Q: What does r²SCAN give for Y3LuSi6N8O6 in Cm?
A: The electron effective mass is 0.64 m₀.

Q: What does SevenNet-l3i5 (machine-learned potential) give for InAlPAs in R3m ((0001) plane strained biaxially by -1%)?
A: The V/N is 24.4 Å³/atom.

Q: What does r2SCAN+D3(BJ)-ATM+SOC give for cubic NaTaO3?
A: The V/N is 12.2 Å³/atom.
In experiments on it, the volume is 12.15 Å³/atom (diffraction).

Q: What does rigid-ion Morse (force field) give for Mg3Zr2O7 in Cmc21?
A: The V/N is 11.6 Å³/atom.

Task: estimate the MS2 result for CoHgAsBr in P3m1 (remark: doubtful).
Answer: mean density of states in a window of roughly ±0.2 eV centred on EF 0.372 states/eV per atom

Task: estimate the vdW-DF-cx result for Mg4SSe3 in Pm (-2.4% uniaxial strain along [001]).
Answer: theoretical minimum vertical band gap 2.816 eV

Q: What does revPBE give for YGaAl2N4 in P-42m (in the unit cell of ScGaAl2N4)?
A: The theoretical minimum vertical band gap is 2.796 eV.

Task: estimate the SCAN result for TlCu4Se3 in P4/mmm (uniaxially strained by -3% along [001]).
Answer: mean density of states in a window of roughly ±0.2 eV centred on EF 0.366 states/eV per atom

Q: What does LDA+U give for MnSnTa2O8 in C2/m (no spin) (remark: doubtful: it includes the strain energy of another functional's geometry)?
A: The energy relative to the FM-initialized state is 3943 meV per Mn atom.

Task: estimate the GFN1-xTB (tight binding) result for fluorite-type CoSi2 in Fm-3m (-3% uniaxial strain along [111]) (remark: without LO-TO splitting).
Answer: top zone-centre optical mode 355 cm⁻¹

Q: What does PBE+U give for Co2Mn2O7 in Fdd2?
A: The a-axis lattice constant is 8.659 Å, the unit cell dimension b is 19.49 Å and the cell parameter along the c axis is 6.625 Å.

Q: What does PBEsol give for HfZr3O8 in P-4m2 ((001) plane strained biaxially by -1.5%)?
A: The V/N is 10.8 Å³/atom.

Q: What does PBE give for La4InSnSi4 in P4/m (at 3 GPa)?
A: The V/N is 24.4 Å³/atom.

Q: What does PBE+D3(BJ) give for CdO in Fm-3m?
A: The crystal density is 8.095 g cm⁻³, the mean nearest-neighbor separation is 2.362 Å, the a-axis lattice constant is 4.723 Å and the average nearest-neighbor distance at the 3-coordinate Cd site is 2.362 Å.
Experiment gives CdO (Fm-3m) a density of 8.2386 g/cm³ (rock salt, 300 K, X-ray density) and a = 4.7 Å.

Q: What does PBEsol give for Be3ZnO4 in Amm2 (remark: doubtful: it includes the strain energy of another functional's geometry)?
A: The heat of formation is -2.33 eV per atom.

Q: What does r²SCAN give for α-CaF2?
A: The frequency of the lowest Γ-point optical mode (negative values denote imaginary frequencies) is 272.7 cm⁻¹.

Task: estimate the r²SCAN result for RuV2WO10 in Pmn21.
Answer: a-axis lattice constant 5.470 Å, unit cell dimension b 11.64 Å, cell parameter along the c axis 6.788 Å, crystal density 4.201 g cm⁻³, mean nearest-neighbor separation 1.752 Å and shortest Ru–neighbor distance in the first coordination shell 1.762 Å

Q: What does rev-vdW-DF2 give for MgSnGe2O4 in I4mm (at 1 GPa)?
A: The a-axis lattice constant is 3.717 Å, the cell parameter along the c axis is 17.59 Å, the crystal density is 4.814 g cm⁻³, the mean nearest-neighbor separation is 2.052 Å, the shortest Mg–neighbor distance in the first coordination shell is 1.963 Å and the distance from magnesium to the furthest atom in its first coordination sphere is 1.963 Å.

Task: estimate the LDA result for K3BiCl6 in Fm-3m.
Answer: V/N 32.9 Å³/atom

Task: estimate the r²SCAN result for W2Mo2Ge3Si5 in Amm2.
Answer: V/N 14.0 Å³/atom

Task: estimate the MACE-MPA-0 (machine-learned potential) result for RbInS2 in I-42d.
Answer: V/N 31.7 Å³/atom
In experiments on RbInS2 (C2/c), the volume is 29.33 Å³/atom (diffraction).

Q: What does PBEsol give for alpha-Mg ((11-20) plane strained biaxially by -1.6%)?
A: The mean density of states in a window of roughly ±0.2 eV centred on EF is 0.379 states/eV per atom, the elastic strain energy is 3.164 meV atom⁻¹ and the avg. in-plane stress (+ = tension) is -1.396 GPa.

Q: What does PBE give for Ag5Pb2O6 in P-31m ((11-20) plane strained biaxially by -1%)?
A: The V/N is 15.8 Å³/atom.
Experimentally, unstrained Ag5Pb2O6 (P-31m) has a volume of 15.03 Å³/atom (diffraction).

Task: estimate the PET-OMat-S (machine-learned potential) result for Pb3C2Ge in P3m1.
Answer: V/N 23.5 Å³/atom